Computed values

zinc-blende GaP [F-43m], (110) surface, 15.6 Å film; HSE06@PBE; electron affinity (EA) 3.92 eV [measured: electron affinity = 3.74 eV ((110) face, photoemission ionisation energy less the band gap)]
MoN [P6₃/mmc, No. 194], (10-10) surface plane, film thickness 12.4 Å; r²SCAN+rVV10 (remark: doubtful: it includes the strain energy of another functional's geometry); E_surf 2.58 J/m²
brookite TiO₂ [Pbca, No. 61], (010) surface plane, film thickness 13.8 Å; DFT (r2SCAN) (remark: doubtful: it includes the strain energy of another functional's geometry); E_surf 1.20 J/m² [measured: TiO2 (brookite, Pbca): mean surface energy = 1 J/m² (calorimetry)]
PbSnO₂ [P4mm, No. 99], neutral Pb-site vacancy, 32-site supercell, all Δμ = 0 relative to the elemental phases; DFT (LDA) (remark: doubtful: it includes the strain energy of another functional's geometry); ΔE_f 3.19 eV
CdI2-type MgI₂ [P-3m1, No. 164], freestanding sheet, 1L nanosheet; DFT (r2SCAN); IP 6.73 eV
ordered Hg₀.₈Zn₀.₂Se [R3m, No. 160]; PET-OMat-S (machine-learned potential) (remark: without LO-TO splitting); top zone-centre optical mode 200 1/cm
löllingite (FeAs₂); HSE03; calculated widest band gap in the vicinity of the Fermi level 1.097 eV; calculated energy gap between occupied and unoccupied states 1.097 eV [measured: band gap = 0.2 eV (marcasite/loellingite type, 300 to 550 K, thermal gap, from slope Eg/2kT, resistivity vs temperature)]
LiSbSeS [Pm, No. 6]; PET-OMat-S (machine-learned potential); mean atomic volume 23.3 Å³ per atom
Cd₂PCl [P3m1, No. 156], freestanding sheet, 1L nanosheet; PBE+D3(BJ); formation energy from the elements -0.26 eV atom⁻¹
InBN2 [Cm]; DFT-PBEsol; calculated energy band gap 0.00 eV
AlP, (110)-oriented film, t ≈ 10 Å, outermost P atoms replaced with As; DFT (r2SCAN); IP 5.76 eV
L12-ordered Fe₃Pt, (111) surface plane, film thickness 4.3 Å; DFT-PBEsol; net spin moment 2.34 μB per atom
TiGeO4 [Cmmm], (100) surface, 12.8 Å film; RPBE; IP 7.38 eV
LaFeO3 [Pm-3m]; MACE-MPA-0 (machine-learned potential); mean atomic volume 12.3 Å³ per atom [measured: LaFeO3 (Pnma): volume = 12.11 Å³/atom (diffraction)]
Zn2InAl3O8 [Cm], Au substituting for Zn (site 2 of 2), 1 in 4; PBE+D3(BJ); M_tot per cell 1 Bohr magnetons; largest atomic spin magnetic moment 0.391 Bohr magnetons
Li₄C₂PN₃ [Amm2, No. 38], (110) surface plane, film thickness 6.0 Å; MACE-MPA-0 (machine-learned potential); E_surf 0.24 J/m²
Hf2Ti2NbC3N2 [Imm2]; DFT (r2SCAN); mean interatomic distance between carbon and its 6 nearest neighbouring atoms 2.224 Å
Li5In4, (0001) film, about 9 Å thick ({111} on the underlying cubic axes), with Cd for the outermost Li; DFT-PBEsol; mean nearest-neighbour distance 2.833 Å; distance between the outermost atomic planes 8.044 Å; substituent–host NN distance in the slab 2.840 Å
CdHg₂S₃ [P3m1, No. 156], Cu-for-Cd substitution, 1 out of 4; hybrid DFT (HSE06); calculated widest band gap in the vicinity of the Fermi level 0.639 eV; calculated energy gap between occupied and unoccupied states 0.000 eV
AlTaN₂O [Cc, No. 9], (010) surface plane, film thickness 6.1 Å; B3LYP; IP 5.86 eV
Co2Al3 [C2/m], (100) surface, 3.7 Å film; DFT-PBEsol; E_surf 1.55 J/m²
Cr₃GeN [P-42₁m, No. 113], (100) surface plane, film thickness 10.6 Å; DFT (LDA) (remark: doubtful); electron work function 3.57 eV
alpha-PbO2-type GeO₂, neutral Ge-site vacancy, 24-atom simulation cell; DFT-PBEsol; average displacement of first-nearest-neighbor atoms away from the defect site 0.078 Å; largest displacement of a host atom 0.149 Å
LaSO [Cmce, No. 64]; PBEsol+D3(BJ); calculated energy band gap 1.43 eV [measured: band gap = 2.56 eV (powder, diffuse reflectance)]
W₆Mo [C2/m, No. 12], (110) surface plane, film thickness 13.0 Å; DFT-PBEsol; electron work function 4.64 eV
InAl₂N₂As [P3m1, No. 156], (11-20) surface plane, film thickness 7.0 Å; DFT (LDA); IP 4.80 eV
ordered Cd₀.₅Hg₀.₅S₀.₂₅Se₀.₇₅ [Pm, No. 6]; DFT-PBEsol; mean interatomic distance between mercury and its 4 nearest neighbouring atoms 2.635 Å
ordered Si₀.₁₂₅Ge₀.₈₇₅ [P-43m, No. 215], C-for-Ge substitution (next to 4 Ge), 1 out of 56; r²SCAN0; calculated widest band gap in the vicinity of the Fermi level 1.241 eV; calculated energy gap between occupied and unoccupied states 1.241 eV
ordered KAl₀.₅In₀.₅Te₂ [I-42m, No. 121]; DFT (r2SCAN); isotropic aggregate V_P 2.863 km/s; transverse sound velocity v_t of the polycrystalline aggregate 1.677 km/s; Debye temperature Θ_D from the average sound velocity 170.8 K
MoGe₂ [Pnma, No. 62], (100) surface plane, film thickness 6.3 Å; DFT-PBEsol; N(E) within ~0.2 eV of E_F 0.650 states/eV per atom
GeSe, freestanding sheet; RPBE; IP 4.39 eV
ordered SnGe₁.₅Si₀.₅N₄ [Pm, No. 6], neutral Sn-site vacancy (site 2 of 2), 28-atom simulation cell; HSEsol (remark: doubtful); calculated widest band gap in the vicinity of the Fermi level 0.904 eV; M_tot per cell 4 Bohr magnetons